crystal  symmetry  system  functional  remark  average volume per atom [Å³/atom]  lab value
InHgBi2As2  #6  -  LDA  -  25.6  -
BiGaO3  #8  -  r²SCANh+SOC  -  13.0  -
Sn3NO4F3  #146  pressurized to 2.5 GPa  PBEsol  doubtful: two programs disagree under PBEsol  15.4  -
Sc3Co2Ga  #123  -1.2% strain applied along the [001] axis  HSE06  -  17.2  -
B3 ZnO  -  -  PBEsol  -  11.8  ZnO (P63mc): volume 11.90 Å³/atom (293 K, diffraction)
Cu3Au-type MnNi3  -  +1% strain applied along the [001] axis  r2SCAN  -  11.2  unstrained MnNi3 (Pm-3m): volume 11.60 Å³/atom (diffraction)
Mn2AlGe  #107  +1% strain applied along the [110] axis  optPBE-vdW  -  13.8  -
Ti4SnC2Se  #187  -  MACE-MPA-0 (machine-learned potential)  -  14.2  -